DFT results

Sr-Zn-Ga compound SrZnGa (P6₃/mmc) by DFT-HSE06 (remark: doubtful: it relaxed to a cell whose proportions differ from the given one's by over 8%) → elastic constant C33 39.69 GPa, elastic constant C44 30.32 GPa, Poisson's ratio (Hill average) 0.198, longitudinal speed of sound in a polycrystal 3.958 km/s, transverse speed of sound in a polycrystal 2.428 km/s, elastic Debye temperature 272.6 K
ordered PtSSe₀.₅Te₀.₅ (P3m1) by rev-vdW-DF2 → elastic constant C33 30.88 GPa, elastic constant C44 21.83 GPa, Poisson's ratio (Hill average) 0.252
Y-Zr-Al compound YZr₃Al₈ (P3m1) by DFT-PBEsol → elastic constant C33 201.2 GPa, elastic constant C44 84.24 GPa, Poisson's ratio (Hill average) 0.186, longitudinal speed of sound in a polycrystal 7.084 km/s, transverse speed of sound in a polycrystal 4.398 km/s, elastic Debye temperature 551.6 K
molybdenum tantalum niobium carbide MoTaNbC₃ (P3̄m1) by DFT-HSE06 → elastic constant C33 605.2 GPa, elastic constant C44 270.0 GPa, Poisson's ratio (Hill average) 0.228, longitudinal speed of sound in a polycrystal 7.935 km/s, transverse speed of sound in a polycrystal 4.711 km/s, elastic Debye temperature 704.5 K
Mo-Ni-Sn compound MoNiSn (P6₃/mmc) by DFT-PBEsol → elastic constant C33 327.3 GPa, elastic constant C44 75.70 GPa, Drude plasma energy (mean over directions) 3.913 eV, Drude plasma energy (in the basal plane) 3.925 eV, Drude plasma energy (along c) 3.889 eV, resistivity times mean free path, ρλ (mean over directions) 9.546 10⁻¹⁶ Ω m²
CaCuSi3 (I4mm) by DFT-PBEsol → elastic constant C33 160.5 GPa, elastic constant C44 64.58 GPa, Drude plasma energy (mean over directions) 5.651 eV, Drude plasma energy (in the basal plane) 6.632 eV, Drude plasma energy (along c) 2.797 eV, resistivity times mean free path, ρλ (mean over directions) 16.80 10⁻¹⁶ Ω m²
potassium phosphide K₃P (P6₃/mmc) by DFT-PBEsol → elastic constant C33 35.24 GPa, elastic constant C44 5.52 GPa, Poisson's ratio (Hill average) 0.304, longitudinal speed of sound in a polycrystal 3.712 km/s, transverse speed of sound in a polycrystal 1.969 km/s, elastic Debye temperature 201.7 K
tetragonal VLaO₄ by DFT-r2SCAN → elastic constant C33 293.6 GPa, elastic constant C44 37.41 GPa, Poisson's ratio (Hill average) 0.361, longitudinal speed of sound in a polycrystal 5.968 km/s, transverse speed of sound in a polycrystal 2.783 km/s, elastic Debye temperature 376.6 K
Ca-Sc-Ag compound Ca₂ScAg₃ (P4/mmm) by DFT-PBEsol → elastic constant C33 78.90 GPa, elastic constant C44 25.56 GPa, Drude plasma energy (mean over directions) 4.849 eV, Drude plasma energy (in the basal plane) 5.188 eV, Drude plasma energy (along c) 4.085 eV, resistivity times mean free path, ρλ (mean over directions) 11.45 10⁻¹⁶ Ω m²
Ru-Pt compound Ru₅Pt (P6̄m2) by DFT-PBEsol → elastic constant C33 606.0 GPa, elastic constant C44 139.5 GPa, Drude plasma energy (mean over directions) 7.232 eV, Drude plasma energy (in the basal plane) 7.806 eV, Drude plasma energy (along c) 5.920 eV, resistivity times mean free path, ρλ (mean over directions) 5.540 10⁻¹⁶ Ω m²
hcp Ir (P6₃/mmc) by DFT (LDA) → elastic constant C33 693.1 GPa, elastic constant C44 113.3 GPa, Poisson's ratio (Hill average) 0.317, longitudinal speed of sound in a polycrystal 5.247 km/s, transverse speed of sound in a polycrystal 2.716 km/s, elastic Debye temperature 375.1 K; vs observed: Ir (Fm-3m): transverse speed of sound = 3.29 km/s (polycrystal); Ir (cubic, Fm-3m): longitudinal speed of sound = 5.416 km/s (0 K); Ir (fcc, Fm-3m): Poisson's ratio = 0.26 (298 K, annealed), Debye temperature = 430 K (mean value)
hafnium zirconium phosphide Hf₂Zr₂P (P3̄m1) by DFT-PBEsol → elastic constant C33 195.8 GPa, elastic constant C44 42.75 GPa, Poisson's ratio (Hill average) 0.362, longitudinal speed of sound in a polycrystal 4.111 km/s, transverse speed of sound in a polycrystal 1.911 km/s, elastic Debye temperature 233.1 K
Ba-Mg-Cu-Al compound BaMgCu₂Al₂ (P3̄m1) by DFT-HSE06 → elastic constant C33 89.94 GPa, elastic constant C44 22.55 GPa, Poisson's ratio (Hill average) 0.248, longitudinal speed of sound in a polycrystal 4.607 km/s, transverse speed of sound in a polycrystal 2.666 km/s, elastic Debye temperature 314.1 K
HfMoN2 (P-6) by DFT-PBEsol → elastic constant C33 608.1 GPa, elastic constant C44 163.6 GPa, Poisson's ratio (Hill average) 0.267, longitudinal speed of sound in a polycrystal 6.730 km/s, transverse speed of sound in a polycrystal 3.796 km/s, elastic Debye temperature 559.7 K
ordered Cs₁.₅Rb₀.₅NaSb (P3m1) by DFT-PBEsol → elastic constant C33 16.60 GPa, elastic constant C44 7.71 GPa, Poisson's ratio (Hill average) 0.241, longitudinal speed of sound in a polycrystal 2.444 km/s, transverse speed of sound in a polycrystal 1.427 km/s, elastic Debye temperature 134.7 K
CaLa2ZrO6 (R3) by DFT-r2SCAN → elastic constant C33 126.1 GPa, elastic constant C44 56.13 GPa, Poisson's ratio (Hill average) 0.283, longitudinal speed of sound in a polycrystal 5.821 km/s, transverse speed of sound in a polycrystal 3.201 km/s, elastic Debye temperature 430.8 K
thallium gallium sulfide TlGaS₂ (I4/mcm) by DFT-PBEsol → elastic constant C33 92.65 GPa, elastic constant C44 6.49 GPa, Poisson's ratio (Hill average) 0.302, longitudinal speed of sound in a polycrystal 2.922 km/s, transverse speed of sound in a polycrystal 1.557 km/s, elastic Debye temperature 179.0 K
Li₃H₂F (P3̄m1) by vdW-DF-cx → elastic constant C33 118.0 GPa, elastic constant C44 43.20 GPa, Poisson's ratio (Hill average) 0.120, longitudinal speed of sound in a polycrystal 8.901 km/s, transverse speed of sound in a polycrystal 5.847 km/s, elastic Debye temperature 934.4 K
NbAsP (P4/nmm) by DFT-PBEsol → elastic constant C33 299.3 GPa, elastic constant C44 83.99 GPa, Drude plasma energy (mean over directions) 4.730 eV, Drude plasma energy (in the basal plane) 5.160 eV, Drude plasma energy (along c) 3.724 eV, resistivity times mean free path, ρλ (mean over directions) 12.88 10⁻¹⁶ Ω m²
K2AgIrH6 (P-3m1) by DFT-PBEsol → elastic constant C33 148.1 GPa, elastic constant C44 2.94 GPa, Poisson's ratio (Hill average) 0.293
Ru7Ir (P-6m2) by DFT-PBEsol → elastic constant C33 704.1 GPa, elastic constant C44 194.3 GPa, Poisson's ratio (Hill average) 0.252, longitudinal speed of sound in a polycrystal 6.751 km/s, transverse speed of sound in a polycrystal 3.885 km/s, elastic Debye temperature 540.7 K
TiSiC₂ (P3m1) by DFT-PBEsol → elastic constant C33 187.5 GPa, elastic constant C44 71.89 GPa, Poisson's ratio (Hill average) 0.311, longitudinal speed of sound in a polycrystal 8.849 km/s, transverse speed of sound in a polycrystal 4.636 km/s, elastic Debye temperature 684.5 K
Y-Ti-Al compound YTi₃Al₈ (R3m) by DFT-PBEsol → elastic constant C33 201.4 GPa, elastic constant C44 89.74 GPa, Poisson's ratio (Hill average) 0.185, longitudinal speed of sound in a polycrystal 7.673 km/s, transverse speed of sound in a polycrystal 4.770 km/s, elastic Debye temperature 611.5 K
strontium lead chloride SrPbCl₄ (P4/mmm) by DFT (LDA) → elastic constant C33 83.24 GPa, elastic constant C44 10.34 GPa, Poisson's ratio (Hill average) 0.353, longitudinal speed of sound in a polycrystal 3.849 km/s, transverse speed of sound in a polycrystal 1.832 km/s, elastic Debye temperature 206.2 K
Hf-Pd compound Hf₅Pd (P4/mmm) by DFT-r2SCAN → elastic constant C33 142.4 GPa, elastic constant C44 72.38 GPa, Poisson's ratio (Hill average) 0.313, longitudinal speed of sound in a polycrystal 3.745 km/s, transverse speed of sound in a polycrystal 1.955 km/s, elastic Debye temperature 236.4 K
2H-ZnSe, at 3 GPa by DFT-PBEsol → elastic constant C33 140.2 GPa, elastic constant C44 22.64 GPa, Poisson's ratio (Hill average) 0.343, longitudinal speed of sound in a polycrystal 4.536 km/s, transverse speed of sound in a polycrystal 2.218 km/s, elastic Debye temperature 266.7 K; vs observed: ZnSe (F-43m) at ambient pressure: longitudinal speed of sound = 4.37 km/s, transverse speed of sound = 2.46 km/s, Debye temperature = 271 K (calorimetric, low-temperature heat capacity); ZnSe (zinc blende, F-43m) at ambient pressure: Poisson's ratio = 0.28
ordered MgS₀.₅Se₀.₅ (I4̄2d) by DFT-r2SCAN → elastic constant C33 69.74 GPa, elastic constant C44 29.31 GPa, Poisson's ratio (Hill average) 0.342, longitudinal speed of sound in a polycrystal 5.471 km/s, transverse speed of sound in a polycrystal 2.680 km/s, elastic Debye temperature 309.4 K
WC-type MoP by DFT-PBEsol → elastic constant C33 517.1 GPa, elastic constant C44 183.3 GPa, Poisson's ratio (Hill average) 0.247, longitudinal speed of sound in a polycrystal 7.607 km/s, transverse speed of sound in a polycrystal 4.410 km/s, elastic Debye temperature 602.5 K; vs observed: Debye temperature = 573 K (hexagonal WC-type, single crystal, calorimetric, specific heat)
calcium magnesium platinum germanide CaMgPtGe₂ (I4̄m2) by DFT-HSE06 → elastic constant C33 179.4 GPa, elastic constant C44 54.27 GPa, Poisson's ratio (Hill average) 0.263, longitudinal speed of sound in a polycrystal 4.626 km/s, transverse speed of sound in a polycrystal 2.623 km/s, elastic Debye temperature 323.6 K
zirconium gold aluminum silicide Zr₃AuAl₃Si₂ (P6̄2m) by DFT-HSE06 → elastic constant C33 208.3 GPa, elastic constant C44 90.80 GPa, Poisson's ratio (Hill average) 0.333, longitudinal speed of sound in a polycrystal 5.647 km/s, transverse speed of sound in a polycrystal 2.826 km/s, elastic Debye temperature 365.0 K
molybdenum hafnium carbide MoHf₂C₃ (P3m1) by DFT-HSE06 → elastic constant C33 316.1 GPa, elastic constant C44 38.90 GPa, Poisson's ratio (Hill average) 0.374, longitudinal speed of sound in a polycrystal 5.306 km/s, transverse speed of sound in a polycrystal 2.378 km/s, elastic Debye temperature 326.6 K
Y-Pd-Li-Hg compound Y₆Pd₂LiHg₃ (I4mm) by DFT-PBEsol → elastic constant C33 97.96 GPa, elastic constant C44 31.12 GPa, Poisson's ratio (Hill average) 0.323, longitudinal speed of sound in a polycrystal 3.721 km/s, transverse speed of sound in a polycrystal 1.905 km/s, elastic Debye temperature 222.8 K